DFT results

Co3GeSnS2 (R-3m, rhombohedral), -1.5% isotropic strain within the (0001) plane by DFT (PBEsol) -> magnetic moment per atom 0.00 Bohr magnetons per atom
FeCo2Mn (P4mm, tetragonal) by DFT (PBE) (remark: doubtful) -> magnetic moment per atom 0.75 Bohr magnetons per atom
NiAl3O6 (Pc, monoclinic) by PBE+U -> magnetic moment per atom 0.10 Bohr magnetons per atom
Sr2MnNiO6 (P4/mmm) by HSEsol (remark: doubtful) -> magnetic moment per atom 0.37 Bohr magnetons per atom
AgCrTe2 (R3m, rhombohedral) by LAK -> magnetic moment per atom 0.75 Bohr magnetons per atom
CrFe2Al (Fm-3m) by r2SCAN meta-GGA -> magnetic moment per atom 1.10 Bohr magnetons per atom [experiment: saturation moment per atom = 0.3952 μB (2 K, SQUID)]
Mn2PCl (Cm, monoclinic), +1.2% isotropic strain within the (001) plane by HSE06 hybrid DFT -> magnetic moment per atom 0.00 Bohr magnetons per atom
KCdMnF6 (Imma, orthorhombic) by r2SCAN meta-GGA -> magnetic moment per atom 0.00 Bohr magnetons per atom
MnS (P63/mmc, hexagonal), under 7.5 GPa pressure by DFT (PBE) -> magnetic moment per atom 0.00 Bohr magnetons per atom
Mn2CoPd (P4/mmm, tetragonal), uniaxial strain ∥ [001]: -2% by DFT (PBEsol) -> magnetic moment per atom 2.23 Bohr magnetons per atom
FePtPd3Ni3 (P-4m2, tetragonal) by DFT-LDA -> magnetic moment per atom 0.79 Bohr magnetons per atom
Ru2PtNi (P4/mmm, tetragonal), with the lattice vectors of Fe2PtNi by r2SCAN meta-GGA -> magnetic moment per atom 0.67 Bohr magnetons per atom
MnFePtNi (P4mm, tetragonal) by revTPSS -> magnetic moment per atom 1.88 Bohr magnetons per atom
ZnMn3O7 (R-3, rhombohedral), +1% isotropic strain within the (0001) plane by DFT (PBEsol) -> magnetic moment per atom 0.82 Bohr magnetons per atom
Co5Cu (P-6m2, hexagonal) by DFT (PBEsol) -> magnetic moment per atom 1.33 Bohr magnetons per atom
NiO (R-3m, rhombohedral), +1.8% [1-100]/[0001] shear strain by DFT (PBEsol) -> magnetic moment per atom 0.00 Bohr magnetons per atom
MnNBr (Cmmm, orthorhombic), under 6 GPa pressure by DFT (PBEsol) -> magnetic moment per atom 0.88 Bohr magnetons per atom
BaLaMn2Sb4 (I4mm, tetragonal), +1.2% isotropic strain within the (110) plane by DFT (PBE) -> magnetic moment per atom 0.00 Bohr magnetons per atom
AuCrTe2 (P-3m1, trigonal) by DFT (PBEsol) -> magnetic moment per atom 0.79 Bohr magnetons per atom
VNbS4 (Cmmm, orthorhombic) by DFT-LDA -> magnetic moment per atom 0.04 Bohr magnetons per atom
La2ScTiO6 (P4/mmm, tetragonal), under 3 GPa pressure by DFT (PBE) (remark: doubtful) -> magnetic moment per atom 0.04 Bohr magnetons per atom
LaCo2As2 (I4/mmm, tetragonal), +3% biaxial (001) strain at constant perpendicular cell length by DFT-LDA -> magnetic moment per atom 0.32 Bohr magnetons per atom [experiment: unstrained LaCo2As2 (I4/mmm): saturation moment per atom = 0.2 μB (single crystal, 2 K, magnetization against field)]
MoReTe4 (P-6m2, hexagonal) by DFT-LDA -> magnetic moment per atom 0.00 Bohr magnetons per atom
TiCo (Pm-3m) by WC -> magnetic moment per atom 0.34 Bohr magnetons per atom